formula, space group, case, method, remark, result, observed
Cu6InTi, P21/m, superlattice period 2 + 2, PET-OMAD-S (machine-learned potential), -, shear modulus (Hill average) 51.17 GPa; Young's modulus (Hill average) 136.2 GPa; Poisson's ratio (Hill average) 0.331; longitudinal speed of sound in a polycrystal 4.823 km/s; transverse speed of sound in a polycrystal 2.427 km/s; elastic Debye temperature 344.6 K, -
CrHfN4Ti2, Cm, -, HSE, doubtful, calculated band gap 0.00 eV, -
CuIrTi2Zr2, P4/mmm, superlattice period 1 + 1, HISS, -, density of states within about 0.4 eV of the Fermi level 0.370 states/eV per atom, -
AsGeMgSb, I212121, superlattice period 1 + 1, HSE, -, formation energy -0.22 eV per atom, -
KAuAl2O4, P-3m1, 2 + 2 superlattice, GGA-PBEsol, -, electron effective mass 0.66 electron masses, -
Al2Ru3Ti, Cmmm, -, r²SCAN, -, lattice constant a 4.250 Å; lattice constant b 12.72 Å; lattice constant c 3.033 Å; density 8.204 g/cm³; mean distance to the nearest neighbour 2.595 Å; mean distance from Ti to its 8 nearest neighbours 2.623 Å, -
HoOH, F-43m, -, GGA-PBEsol, -, lattice constant a 5.218 Å; density 8.507 g/cm³; mean distance to the nearest neighbour 2.259 Å; mean distance from Ho to its 8 nearest neighbours 2.259 Å, a = 5.276 Å (powder diffraction)
FeCo3Ga2, Cmmm, -, WC, doubtful: it includes the strain energy of another functional's geometry, formation energy -0.21 eV per atom, -
AlMo6Pt, Pm-3, superlattice period 1 + 1, HSE, -, density of states within about 0.4 eV of the Fermi level 0.411 states/eV per atom, -
TaV4Zr, F-43m, superlattice period 1 + 1, r²SCAN, -, volume 15.6 Å³ per atom, -
O2Pb3Sn2Sr3, R-3m, superlattice period 2 + 2, mTASK, -, density of states within about 0.4 eV of the Fermi level 0.209 states/eV per atom, -
A15 InNb3, -, -, PBEsol+DMFT, -, largest lasting moment of a d shell in the paramagnet 0.220 μB; largest instantaneous moment of a d shell 1.755 μB; mass enhancement of the quasiparticles 1.152, -
NbCd3, Pm-3m, -, r²SCAN, -, formation energy 0.12 eV per atom, -
AgH4Li3S4, P2, -, HSEsol, -, electron effective mass 0.43 electron masses, -
AlAsHRb, R3m, -, r2SCAN+D4, doubtful: it includes the strain energy of another functional's geometry, formation energy -0.57 eV per atom, -
AsCuSSi, R3m, -, r²SCAN, -, calculated band gap 0.40 eV, -
AlCo4Fe2Ga, Pmmn, superlattice period 2 + 2, r²SCAN, -, density of states within about 0.4 eV of the Fermi level 0.425 states/eV per atom; spin polarisation near the Fermi level -11.95 %; shear modulus (Hill average) 113.8 GPa; Young's modulus (Hill average) 287.0 GPa; largest spin moment on one atom 2.961 μB; orbital moment of the most magnetic element 0.038 μB, -
FeTa2W, P4/mmm, -, PBEsol+DMFT, -, largest lasting moment of a d shell in the paramagnet 0.490 μB; largest instantaneous moment of a d shell 1.788 μB; mass enhancement of the quasiparticles 1.328, -
IrMgTiZn, F-43m, -, RPA@r2SCAN, -, formation energy -0.44 eV per atom, -
GeIr4Si, P21/c, superlattice period 2 + 2, r²SCAN, -, density of states within about 0.4 eV of the Fermi level 0.482 states/eV per atom, -
YPdAsP, P4/nmm, -, GGA-PBEsol, -, volume 18.1 Å³ per atom, -
Cs2NiRhS4, P2/m, superlattice period 3 + 3, PET-OMat-S (machine-learned potential), -, formation energy -0.55 eV per atom, -
FeMnNi2, P4/mmm, superlattice period 1 + 1, PBEsol+DMFT, not the ground state, largest lasting moment of a d shell in the paramagnet 2.756 μB; largest instantaneous moment of a d shell 3.158 μB, -
Ga2S2Se2Zn, P-42m, superlattice period 2 + 2, GGA-PBEsol, -, volume 21.8 Å³ per atom, -
Zr3Ta3AlIr, R3, 1 + 1 superlattice, r²SCAN, -, formation energy -0.32 eV per atom, -
PdPtSi, P4/nmm, -, GGA-PBEsol, -, volume 14.8 Å³ per atom, -
Ge2Mn2Mo2TaV, P-4m2, superlattice period 2 + 2, GGA-PBEsol, -, volume 13.8 Å³ per atom, -
Ag2AlY, Fm-3m, -, mBEEF, doubtful: it includes the strain energy of another functional's geometry, formation energy -0.43 eV per atom, -
Si2TaTi, P21/m, superlattice period 4 + 4, SCAN, doubtful: it includes the strain energy of another functional's geometry, formation energy -0.57 eV per atom, -
FeGaMnMo, F-43m, -, MACE-MPA-0 (machine-learned potential), -, shear modulus (Hill average) 79.81 GPa; Young's modulus (Hill average) 210.9 GPa; elastic constant C11 250.6 GPa; elastic constant C12 170.0 GPa; elastic constant C44 125.8 GPa; Poisson's ratio (Hill average) 0.321, -
AlTa4TiW2, P4/mmm, superlattice period 1 + 1, WC, -, density of states within about 0.4 eV of the Fermi level 0.903 states/eV per atom, -
Ta8CuAuGa2, P4212, 2 + 2 superlattice, MACE-MPA-0 (machine-learned potential), -, formation energy -0.08 eV per atom, -